Calculated properties

monoclinic Ga$_{2}$Al$_{2}$NP$_{3}$ (Cm, No. 8), (100) biaxial strain, ε = -1% by r²SCAN -> average volume per atom 17.2 Å³/atom
In4Bi3Sb (I4mm) by HISS (remark: doubtful: it relaxed to a cell whose proportions differ from the given one's by over 8%) -> calculated E$_{gap}$ 0.00 eV
triclinic C$_{6}$H$_{18}$N$_{8}$O$_{6}$S$_{2}$ (P-1, No. 2) by OFR2 -> calculated smallest valence-to-conduction band gap at the same k-point 3.069 eV
cubic TaRhCu$_{4}$ (F-43m, No. 216) by optB88-vdW -> lowest zone-center optical phonon frequency (negative if imaginary) 99.89 cm-1
hexagonal MnCo$_{3}$ (P-6m2, No. 187), in the WCo$_{3}$ lattice by HSE12s -> D(E) averaged from about 0.2 eV below to about 0.2 eV above E$_{F}$ 0.299 states/eV per atom, spin polarisation in the vicinity of the Fermi level -30.59 %, highest spin moment of any atom 3.995 Bohr magnetons [experiment: unstrained Co0.75Mn0.25 (alloy, Fm-3m): ordered moment = 0.6 μB (for Co, average moment)]
A15 Nb3Sn (Pm-3n), -3% biaxial strain in the (110) plane by HSE12s -> average volume per atom 17.9 Å³/atom [experiment: unstrained Nb3Sn (Pm-3n): volume = 18.33 Å³/atom (diffraction)]
tetragonal Ca$_{2}$MgAg$_{4}$Al$_{3}$ (P-4m2, No. 115) by r²SCAN -> average volume per atom 21.3 Å³/atom
CdSiP$_{2}$ chalcopyrite by GLLB-SC -> effective mass of electrons 0.36 m_e
tetragonal Nb$_{3}$Te$_{2}$ (I4/mmm, No. 139), -1.5% uniaxial deformation along [110] by LDA -> D(E) averaged from about 0.2 eV below to about 0.2 eV above E$_{F}$ 0.478 states/eV per atom
hexagonal VPt$_{3}$ (P6$_{3}$/mmc, No. 194), spin-unpolarized by r²SCAN+rVV10 -> D(E) averaged from about 0.2 eV below to about 0.2 eV above E$_{F}$ 1.154 states/eV per atom, relative energy vs. FM start 100.2 meV per V atom
Cu3K2P2Rb (R-3m) by GGA-PBEsol -> K$_{0}$ 30 GPa
tetragonal Li$_{2}$SnGeSe$_{4}$ (I-42m, No. 121) by PET-OMat-S (machine-learned potential) -> formation energy -0.68 eV atom⁻¹
GaSe2 (P1), +2.4% uniaxial strain along [100] by TASK (remark: doubtful) -> direction-averaged hole mass m$_{h}$ (harmonic mean) 1.083 m_e
Ti8C2N3 (C2/m) by GFN1-xTB (tight binding) -> average volume per atom 11.5 Å³/atom
tetragonal Tl$_{2}$SCl$_{4}$Br$_{2}$ (I4/mmm, No. 139) by LDA -> C33 53.24 GPa, C44 21.29 GPa, Poisson's ratio (Voigt–Reuss–Hill average) 0.312, speed of sound (longitudinal, polycrystalline) 3.192 km s⁻¹, polycrystalline transverse sound velocity 1.668 km s⁻¹, Debye temperature from elastic constants 193.4 K
hexagonal Ni$_{3}$Sb (P6$_{3}$/mmc, No. 194), at a pressure of 5 GPa by PBEsol+DMFT -> long-time d-shell moment in the paramagnet (maximum over sites) 0.081 Bohr magnetons, largest instantaneous d-electron local moment 0.969 Bohr magnetons, effective mass enhancement 1.464
MgAg2SnTe4 (C2) by r²SCAN -> average volume per atom 33.6 Å³/atom
cubic K$_{3}$AlF$_{6}$ (Fm-3m, No. 225), (001) biaxial strain, ε = -1% by HSE -> calculated smallest valence-to-conduction band gap at the same k-point 8.649 eV, E$_{strain}$ 1.681 meV/atom, mean biaxial stress (tension positive) -1.104 GPa
orthorhombic PbMgSe$_{2}$ (Pmmn, No. 59) by HSE -> calculated smallest valence-to-conduction band gap at the same k-point 1.962 eV
Pb2MgZnS4 (Pm), on the lattice of Pb2MgZnSe4 by r²SCAN (remark: doubtful: a control may not isolate what it is meant to, or may not be quite as described) -> direction-averaged hole mass m$_{h}$ (harmonic mean) 1.335 m_e
Mg2SeS (P-4m2), -3% uniaxial strain along [100] by HSE -> calculated E$_{gap}$ 3.71 eV
monoclinic In$_{6}$Al$_{3}$GaP$_{10}$ (Pm, No. 6) by HSE -> smallest first-neighbour distance of gallium 2.361 Å, longest Ga bond length in the first coordination shell 2.447 Å
Au2Mn (I4/mmm) by OFR2 -> formation energy -0.16 eV atom⁻¹
cubic Fe$_{2}$MnPd (Fm-3m, No. 225) by vdW-DF-cx -> magnetic moment per atom 1.99 μ_B/atom